Simulation summary

DFT (LDA) predicts that Ga<sub>2</sub>AlAsSb<sub>2</sub> [Imm2, orthorhombic] has an average volume per atom of 26.0 Å3/atom.
rev-vdW-DF2 predicts that Ga<sub>3</sub>SbTe<sub>6</sub> [R3m, rhombohedral] has an average volume per atom of 28.2 Å3/atom.
PBE+D3(BJ) gives LuAgPF [R3m, rhombohedral] (at 4 gigapascals) an average volume per atom of 15.7 Å3/atom.
SevenNet-0 (machine-learned potential) gives LaCo2As2 [I4/mmm] an average volume per atom of 17.4 Å3/atom. As measured, LaCo2As2 (I4/mmm) has a volume of 17.21 Å³/atom (298 K, diffraction).
DFT-PBE predicts that Cs4WSO6 [P3] has an average volume per atom of 27.9 Å3/atom.
DFT-PBEsol gives Pb<sub>3</sub>Si<sub>3</sub>CGe<sub>5</sub> [P3m1, trigonal] an average volume per atom of 23.9 Å3/atom.
PET-OMat-S (machine-learned potential) gives Pt<sub>3</sub>PdGeSi<sub>3</sub> [Pm, monoclinic] an average volume per atom of 15.6 Å3/atom.
DFT-PBE predicts that Ag<sub>3</sub>AuIn<sub>4</sub>N<sub>4</sub>I<sub>4</sub> [C2, monoclinic] (-1.2% [010] uniaxial strain) has an average volume per atom of 25.0 Å3/atom.
DFT-PBE gives TaGaP [P-62m] (+1% uniaxial strain along [0001]) an average volume per atom of 16.0 Å3/atom.
PBE+D3(BJ) gives W<sub>4</sub>S<sub>5</sub>Se<sub>3</sub> [Cm, monoclinic] (biaxially strained by +2% in the (100) plane) an average volume per atom of 18.9 Å3/atom.
DFT (LDA) gives Ta<sub>2</sub>O<sub>5</sub> [Pbam, orthorhombic] (biaxially strained by -1.2% in the (010) plane) an average volume per atom of 16.4 Å3/atom. Experimentally, unstrained Ta2O5 (Pmmm) has a volume of 12.73 Å³/atom (diffraction).
DFT-PBEsol predicts that AlGaAs<sub>2</sub> [Cc, monoclinic] has an average volume per atom of 23.0 Å3/atom.
DFT (r2SCAN) predicts that SrAl<sub>2</sub>ZrO<sub>6</sub> [P4/mmm, tetragonal] (at 4 gigapascals) has an average volume per atom of 9.8 Å3/atom.
MACE-MPA-0 (machine-learned potential) predicts that MgCdGa<sub>4</sub>O<sub>8</sub> [F-43m, cubic] (+1% [110] uniaxial strain) has an average volume per atom of 11.4 Å3/atom.
DFT-PBEsol gives CdZn<sub>2</sub>SSe<sub>2</sub> [Cm, monoclinic] an average volume per atom of 23.4 Å3/atom.
DFT (LDA) predicts that SnO [Pmn2<sub>1</sub>, orthorhombic] has an average volume per atom of 17.7 Å3/atom. In experiments on SnO (P4/nmm), the volume is 17.48 Å³/atom (diffraction).
EAM (force field) predicts that Al2Cu [P-3m1] (+2.4% biaxial strain in the (0001) plane) has an average volume per atom of 14.3 Å3/atom. As measured, unstrained Al2Cu (I4/mcm) has a volume of 14.96 Å³/atom (diffraction).
PET-OMat-S+D3(BJ) (machine-learned potential) predicts that alpha-LiAlO<sub>2</sub> (-1% [0001] uniaxial strain) has an average volume per atom of 7.9 Å3/atom. Experiment gives unstrained LiAlO2 (P41212) a volume of 10.43 Å³/atom (345 K, diffraction).
PBE+D3 gives Sn<sub>3</sub>C<sub>2</sub>Ge [Imm2, orthorhombic] an average volume per atom of 20.2 Å3/atom.
GFN1-xTB (tight binding) gives Si8CGe7 [C2] (-0.75% biaxial strain in the (001) plane) an average volume per atom of 20.9 Å3/atom.
PET-OMat-S (machine-learned potential) gives HfTiS4 [I-4m2] (+1.5% biaxial strain in the (100) plane) an average volume per atom of 22.8 Å3/atom.
rev-vdW-DF2 predicts that HfZr<sub>3</sub>O<sub>8</sub> [P-4m2, tetragonal] (biaxially strained by +0.8% in the (001) plane) has an average volume per atom of 11.4 Å3/atom.
DFT-PBE gives PbAl<sub>2</sub>HfO<sub>6</sub> [Imm2, orthorhombic] (biaxially strained by -2% in the (010) plane) an average volume per atom of 10.6 Å3/atom.
PET-OMat-S (machine-learned potential) gives Na8SeS3 [Pm-3m] an average volume per atom of 24.4 Å3/atom.
optB88-vdW gives ScInN2 [R-3m] an average volume per atom of 12.4 Å3/atom.
DFT-PBE predicts that Ti<sub>2</sub>NbCN<sub>2</sub> [P3m1, trigonal] has an average volume per atom of 10.2 Å3/atom.
DFT-PBE gives W2Ni3Si [P63/mmc] (-1.5% uniaxial strain along [0001]) an average volume per atom of 12.2 Å3/atom.
DFT-PBE predicts that Ba<sub>2</sub>PbSnO<sub>6</sub> [I4/m, tetragonal] (at 6 gigapascals) has an average volume per atom of 14.7 Å3/atom.
SevenNet-0 (machine-learned potential) predicts that Ni<sub>4</sub>GeSi<sub>3</sub> [Pmc2<sub>1</sub>, orthorhombic] has an average volume per atom of 12.6 Å3/atom.
PET-OMat-S (machine-learned potential) predicts that L12 Ni<sub>3</sub>Si (biaxially strained by +1% in the (001) plane) has an average volume per atom of 10.8 Å3/atom.
SevenNet-0 (machine-learned potential) predicts that MgTiO3 [C2/m] has an average volume per atom of 11.9 Å3/atom. In the lab, MgTiO3 (R-3) shows a volume of 10.26 Å³/atom (diffraction).
DFT-PBE gives AlIn3Sb2Bi2 [Fmm2] an average volume per atom of 29.7 Å3/atom.